DFT results

Mo5InB5 (I-4m2) / r2SCAN / formation energy: -0.5 eV/atom
ZrPtBa3Se4S2 (Cc) / r2SCAN / shear modulus: 22 GPa / Young's modulus: 56 GPa
Cu27Se16 (Pmm2), (110) facet / r2SCAN / surface energy: 0.4 J/m2
MoVC (Pnma) / r2SCAN / volume: 12 Å³/atom
rhombohedral Sb / r2SCAN+rVV10 / formation energy: 0.0 eV/atom [measured: Sb (amorphous, IV explosive): formation enthalpy = 2.54 kcal/mol (298 K)]
In2La5K2Te6 (P-3m1), (0001) facet / PBEsol / surface energy: 0.4 J/m2
V3Ca5O13 (P-1) / r2SCAN+U / formation energy: -3.0 eV/atom
BiAl2Ti4 (I4/mmm) / r2SCAN / volume: 18 Å³/atom
WAs2S2 (Pc) / G₀W₀@r2SCAN (with r2SCAN's spin-orbit coupling added) / theoretical least direct gap by G0W0 with spin-orbit coupling: 1.30 eV / theoretical excess of the least direct gap over the band gap by G0W0 with spin-orbit coupling: 0.07 eV
VNbO5 (P4/n) / HSE06 / theoretical least direct gap: 3.29 eV
NdGaGe2O7 (P21/c) / r2SCAN / volume: 12 Å³/atom [measured: volume = 12.31 Å³/atom (diffraction)]
Li3Au28Zn18In7 (R3) / r2SCAN / volume: 17 Å³/atom
WSn2O5 (P21/c), F at the O position / the study of a defect in HSE06 (with r2SCAN+rVV10's lattice and size correction) / defect's deepest level by HSE06, from the nearer band edge: 0.77 eV / dopant donor level below the conduction-band bottom, by HSE06: 0.77 eV
CoMn4As4 (I4/m) / r2SCAN / largest atomic moment: 3.49 μB / magnetisation: 0.00 T / size of the spin polarisation at Fermi level: 0.00 % / lead of parallel spins over the best other order: -38.5 meV per magnetic atom
CaBa2H6 (Cmce) / HSE06 / theoretical band gap: 3.4 eV
GeSi35C36 (P3m1), neutral Si vacancy / r2SCAN / change of the net moment by a vacancy: 0.00 μB